Compound & Space group & Theory & Remark & Result & expt. \\
\hline
rock-salt neodymium nitride & - & r2SCAN & 4f levels left out & calculated energy gap 0.2 eV & - \\
Re$_{2}$Y & #227 & r2SCAN & - & E$_{f}$ -0.2 eV per atom & Re2Y (P63/mmc): formation enthalpy -0.4691 eV/atom (298 K) \\
LiRuSi & P4/nmm & r2SCAN & - & magnetic moment 0.0 Bohr magnetons per atom & - \\
Ge4Te2SeS & R3m & PBE & - & E$_{f}$ -0.1 eV per atom & - \\
HfSSe$_{2}$Sn & #62 & HSE06+D3 & - & calculated E$_{g}$ (direct) 1.10 eV; density 6.72 g/cm³; formation energy with respect to competing phases 1 meV atom⁻¹ & - \\
Co2(AsO4)Cl & P21/m & r2SCAN+U & - & cell volume per atom 14 Å³/atom & volume 13.98 Å³/atom (diffraction) \\
Ba2CoNbO6 & C2/m & r2SCAN+U & - & magnetic moment 0.0 Bohr magnetons per atom & - \\
Al$_{2}$Fe$_{9}$Zr$_{8}$ & #187 & the learned potential PET-OMATPES, at its own relaxed structure and not DFT's & - & equilibrium volume predicted by a machine-learned interatomic potential 16.17 Å³/atom; formation energy E$_{f}$ from a purely MLIP-based relaxation -0.193 eV per atom; MLIP hull distance at the MLIP-optimized geometry 86 meV atom⁻¹ & - \\
KMnO2 & I-42d, no. 122 & r2SCAN & - & maximum local moment m$_{max}$ 2.95 μB; saturation magnetization 0.00 T; ferromagnetic stabilization energy relative to the lowest competing magnetic order -80 meV per magnetic atom & - \\
O$_{3}$RuY & #62 & r2SCAN+rVV10 & - & E$_{f}$ -2.5 eV per atom & - \\
cubic CaZrF6 & Fm-3m & HSE06 & - & calculated E$_{g}$ (direct) 9.26 eV & - \\
Ti2NiOs & Fm-3m & r2SCAN & - & cell volume per atom 14 Å³/atom & - \\